Calculated properties

* intermetallic RuAu (space group P-3m1): PET-OMAD-S (machine-learned potential) (remark: without LO-TO splitting) highest zone-center phonon frequency 291 cm-1
* intermetallic LaAuCuGa (space group R3m): GGA-PBEsol (remark: without LO-TO splitting) highest zone-center phonon frequency 189 cm-1
* intermetallic Zr2AgAuZn2 (space group P-6m2): HISS (remark: without LO-TO splitting) highest zone-center phonon frequency 241 cm-1
* intermetallic NiAgIn4 (space group P4/mmm): SevenNet-l3i5 (machine-learned potential) (remark: without LO-TO splitting) highest zone-center phonon frequency 147 cm-1
* cobalt zinc tin oxide (CoZnSn2O6) (space group R3): r²SCAN (remark: without LO-TO splitting) highest zone-center phonon frequency 625 cm-1
* Rb2TiCl2I4 (space group C2/m): r²SCAN (remark: without LO-TO splitting) highest zone-center phonon frequency 350 cm-1
* InGa3P3Sb (space group P3m1): PET-MAD-S 1.6 (machine-learned potential) (remark: without LO-TO splitting) highest zone-center phonon frequency 376 cm-1
* Al2BP3 (space group I-4m2): r²SCAN (remark: without LO-TO splitting) highest zone-center phonon frequency 649 cm-1
* intermetallic Ti3MoIr2 (space group Cmmm), -0.5% biaxial strain in the (001) plane: GGA-PBEsol (remark: without LO-TO splitting) highest zone-center phonon frequency 299 cm-1
* intermetallic Mg2AgZn2Hg (space group C2/m), +1.5% biaxial strain in the (001) plane: GGA-PBEsol (remark: without LO-TO splitting) highest zone-center phonon frequency 244 cm-1
* intermetallic SrMg5 (space group P6/mmm): vdW-DF2 (remark: without LO-TO splitting) highest zone-center phonon frequency 266 cm-1
* WMoTiC3 (space group P-6): HISS (remark: without LO-TO splitting) highest zone-center phonon frequency 697 cm-1
* Ga4NPAs2 (space group P-4m2): r²SCAN (remark: without LO-TO splitting) highest zone-center phonon frequency 454 cm-1
* InBNP (space group P3m1), at 5 GPa: GGA-PBEsol (remark: without LO-TO splitting) highest zone-center phonon frequency 954 cm-1
* intermetallic RhCu5 (space group P4/mmm): r²SCAN (remark: without LO-TO splitting) highest zone-center phonon frequency 256 cm-1
* hexagonal graphite (carbon): BEEF-vdW (remark: doubtful: it relaxed to a cell whose proportions differ from the given one's by over 8%; without LO-TO splitting) highest zone-center phonon frequency 1568 cm-1; vs experiment: highest zone-centre phonon 1588 cm⁻¹ (graphite, E2u intralayer mode, IR active, infrared reflectance)
* intermetallic Ti3Ni (space group Pm-3n): GGA-PBEsol (remark: without LO-TO splitting) highest zone-center phonon frequency 299 cm-1
* Sr2Cu2SiGe (space group P-6m2): r²SCAN (remark: without LO-TO splitting) highest zone-center phonon frequency 291 cm-1
* intermetallic LaNi4Cu (space group F-43m): HSE (remark: without LO-TO splitting) highest zone-center phonon frequency 295 cm-1
* LaNi2Ag3 (space group P6/mmm): HSE (remark: without LO-TO splitting) highest zone-center phonon frequency 253 cm-1
* L12 PtPd3 (space group Pm-3m), -2% biaxial strain in the (001) plane: HSE (remark: without LO-TO splitting) highest zone-center phonon frequency 227 cm-1
* nickel lead oxide (NiPbO3) (space group R3c): GGA-PBEsol (remark: doubtful: the cells may be in different spin or electronic states, so their differences needn't come from the stated change; without LO-TO splitting) highest zone-center phonon frequency 515 cm-1
* B1 cadmium(II) sulfide, +3% uniaxial strain along [001]: r²SCAN (remark: without LO-TO splitting) highest zone-center phonon frequency 156 cm-1; vs experiment: CdS (F-43m): highest zone-centre phonon 246 cm⁻¹ (film, 4.1 nm, 100 K, in situ resonant Raman)
* barium calcium oxide (BaCaO2) (space group P63/mmc): N12 (remark: without LO-TO splitting) highest zone-center phonon frequency 490 cm-1